Simulation summary

compound  space group  system  experiment  method  result
WMoN2  P-3m1  -4.5% uniaxial strain along [1-100]  -  LAK  computed Eg 0.00 eV
In₃BP₄  P4̄3m, cubic  at 2 GPa  -  HSE06@PBE  computed direct gap Eg,dir 1.758 eV
In4TeSe2S  P3m1  -  -  MACE-MPA-0+D3(BJ) (machine-learned potential)  bulk elastic modulus 29 GPa
zinc-blende AlAs  F4̄3m, cubic  uniaxially strained by -1.5% along [111]  -  MACE-MPA-0 (machine-learned potential)  energy relative to the unstrained structure 2.024 meV atom⁻¹; uniaxial stress (+ tensile, − compressive) -1.839 GPa
ordered HgS₀.₂₅Se₀.₂₅Te₀.₅  P3m1, trigonal  -  -  DFT (LDA)  formation energy from the elements -0.13 eV/atom
ordered W₀.₅Mo₀.₅Se₂  P3m1, trigonal  -  W0.5Mo0.5Se2 (monolayer, P63/mmc): optical gap = 1.57 eV (monolayer, 300 K, photoluminescence)  hybrid DFT (HSE06)  computed Eg 0.00 eV
CaF2-type NiSi₂  -  -  -  DFT (PBE)  D(E) averaged from about 0.2 eV below to about 0.2 eV above EF 0.298 states/eV per atom; average band velocity magnitude at EF 6.977 10⁵ m/s; Voigt–Reuss–Hill shear modulus 47.20 GPa; E_VRH 127.2 GPa; stiffness matrix element C11 176.8 GPa; stiffness matrix element C12 119.6 GPa
Sc2GaAlO6  P-6m2  +1.5% biaxial strain in the (10-10) plane  -  DFT (PBEsol)  computed direct gap Eg,dir 3.170 eV